Compound, Symmetry, System, experimental value, Functional, Remark, Result
tetragonal barium yttrium tantalate (100) surface, -, 5.9 Å thick film, "bulk Ba2YTaO6 (Fm-3m): band gap = 4.6 eV (powder, diffuse reflectance)", r²SCAN+D3(BJ)-ATM, -, calculated Eg (direct) 3.995 eV
rhombohedral BiI3, R-3, -, volume = 42.23 Å³/atom (diffraction), HSE06+D3(BJ), -, cell volume per atom 40.2 Å3/atom
Al₃BaCu₂, Cmcm, "neutral missing barium atom, 24-site supercell", -, rev-vdW-DF2, -, DOS within ~0.4 eV of EF 0.333 states/eV per atom
CsF₆In₂K, R3, -, -, r²SCAN, -, "speed of sound (shear waves, polycrystal) 1.416 km s⁻¹; elastic-constant Debye temperature TD 176.5 K"
Al₃GaIn₆P₁₀, C2, -, -, GFN1-xTB (tight binding), -, bulk modulus K 70 GPa
Ca₂NSbZn, P4/mmm, "neutral missing calcium atom, 30-site supercell", -, r²SCAN, -, DOS within ~0.4 eV of EF 0.186 states/eV per atom
Cu₂HgS₂Se₂Si, P1, -, -, r²SCAN, -, cell volume per atom 20.8 Å3/atom
Hg₂MgSeTe₃Zn, Pmm2, -, -, HSE06, doubtful: it includes the strain energy of another functional's geometry, formation energy from the elements -0.59 eV per atom